First-principles data

GaInSc6N8 in Immm, No. 71 was studied in PET-OMat-S (machine-learned potential), where its volume per atom equals 11.5 Å^3/atom.

Within GGA-PBEsol, Ga3AlN4 in Amm2, No. 38 is found to have a volume per atom of 11.1 Å^3/atom.

MoSi in P-6m2, No. 187 was studied in GGA-PBEsol, where its volume per atom equals 14.5 Å^3/atom.

In experiments on CdO (Fm-3m), the volume is 12.94 Å³/atom (diffraction). zinc-blende cadmium(II) oxide was studied in GGA-PBE, where its volume per atom equals 17.1 Å^3/atom.

Within MACE-MPA-0+D3(BJ) (machine-learned potential), SnSiO4 in I41md, No. 109 is found to have a volume per atom of 10.1 Å^3/atom.

Within PET-OMat-S (machine-learned potential), HgCdSTe in R3m, No. 160 is found to have a volume per atom of 31.6 Å^3/atom.

cobalt metastannate in R3c, No. 161 was studied in rigid-ion Morse (force field) (remark: not the ground state), where its volume per atom equals 11.2 Å^3/atom.

AlGaScLuO6 in R3, No. 146 was studied in r2SCAN meta-GGA, where its volume per atom equals 10.5 Å^3/atom.